1. CrCu3 in #139, cell parameters taken from CrAl3: PBEsol K_0 59 GPa
2. Co2Cu3In5 in P3m1, at 12 GPa: PBEsol (remark: doubtful: the cells may be in different spin or electronic states, so their differences needn't come from the stated change) average volume per atom 15.3 A^3/atom
3. SrFeRuO6 in #149: MGGAC max. atomic spin moment m_s 2.626 μ_B
4. Hf2W7 in #164, under biaxial strain of -3% in the (0001) plane: MVS mean density of states in a window of roughly ±0.2 eV centred on E_F 0.643 states/eV per atom
5. PbGeS2 in #123: r²SCAN G_VRH 38.11 GPa, E_VRH 94.89 GPa, stiffness matrix element C11 109.9 GPa, stiffness matrix element C12 60.80 GPa, stiffness matrix element C13 15.08 GPa, stiffness matrix element C33 156.5 GPa
6. Ti5SnSi2 in #140: r²SCAN formation enthalpy -0.64 eV/atom
7. CaZnO2 in Pmmn: HSE06@PBE theoretical direct gap E_g,dir 4.650 eV
8. NbPtS2Se2 in #8: HSE06+D3(BJ) mean density of states in a window of roughly ±0.2 eV centred on E_F 0.370 states/eV per atom
9. GdZnAsO in P4/nmm: LDA max. atomic spin moment m_s 6.856 μ_B
10. Mn2Au3 in #139, under biaxial strain of +3% in the (001) plane: vdW-DF-cx magnetic moment per atom 1.62 Bohr magnetons per atom
11. Pd4AuIn in #12: LDA mean density of states in a window of roughly ±0.2 eV centred on E_F 0.470 states/eV per atom
12. Mo3ReS6Te2 in #8, at 2 gigapascals: r²SCAN+D3(BJ) mean density of states in a window of roughly ±0.4 eV centred on E_F 0.233 states/eV per atom
13. SrTe3 in #113: vdW-DF3-opt2 theoretical direct gap E_g,dir 0.904 eV
14. ZrCu4Zn in #216: HSE12 frequency of the lowest Γ-point optical mode (negative values denote imaginary frequencies) 99.27 cm^-1
15. Al2Co5Ni in #139, cell parameters taken from Fe2Co5Ni: PBEsol+DMFT theoretical band gap E_g 0.00 eV
16. MoSeTe in #8, under biaxial strain of -1.5% in the (100) plane: rev-vdW-DF2 (remark: doubtful) hole effective mass (harmonic mean over directions) 0.892 m0
17. NaSnCl3 in Cm: WC electron effective mass m* 0.76 m0
18. Ag2CoSnS4 in #82: HSE06 (remark: doubtful) hole effective mass (harmonic mean over directions) 0.909 m0
19. magnesium scandium sulfide (MgSc2S4) in #166, cell parameters taken from MgAl2S4: HSE06+D3 theoretical direct gap E_g,dir 2.788 eV [expt.: unstrained MgSc2S4 (Fd-3m): band gap = 3.0 eV (powder, 300 K, optical)]
20. AgPbSeBr in #129: r²SCAN (remark: doubtful: it includes the strain energy of another functional's geometry) formation enthalpy -0.22 eV/atom
21. Ru4Si3Ge in #146, uniaxially strained by -1.2% along [1-100]: TASK theoretical direct gap E_g,dir 0.377 eV
22. SiGe5O12 in #8, at 4.5 gigapascals: GW (G₀W₀@HSE06) theoretical direct gap E_g,dir 7.346 eV
23. C8H8Br4 in #14: r²SCAN+rVV10+SOC (remark: doubtful) electron effective mass m* 2.34 m0
24. vanadium pentafluoride (VF5) in #85: r²SCAN+D3(BJ) average volume per atom 12.9 A^3/atom [expt.: VF5 (Pnma): volume = 14.16 Å³/atom (diffraction)]
25. CrRhPd6 in #123, under biaxial strain of -2% in the (110) plane: r²SCAN (remark: doubtful) mean density of states in a window of roughly ±0.4 eV centred on E_F 1.324 states/eV per atom, max. atomic spin moment m_s 3.385 μ_B, strain energy per atom 6.816 meV atom⁻¹, average in-plane stress (tensile positive) -3.862 GPa
26. Li2AlGaSe2Te2 in #1: AM05 (remark: doubtful: it includes the strain energy of another functional's geometry) formation enthalpy -0.75 eV/atom
27. Ge2RhSe2Te2 in #12: rev-vdW-DF2 average volume per atom 24.3 A^3/atom
28. Zr3AlC in #221, under biaxial strain of +0.5% in the (001) plane: N12 average volume per atom 18.1 A^3/atom
29. CuMnO2 in #2: HSEsol theoretical band gap E_g 2.02 eV
30. Ba3Ge2Si2 in #71: PBEsol average volume per atom 28.5 A^3/atom
31. InAl5PAs5 in #156: M05-2X theoretical band gap E_g 3.81 eV
32. WIr4 in #87: RPA@r²SCAN formation enthalpy -0.19 eV/atom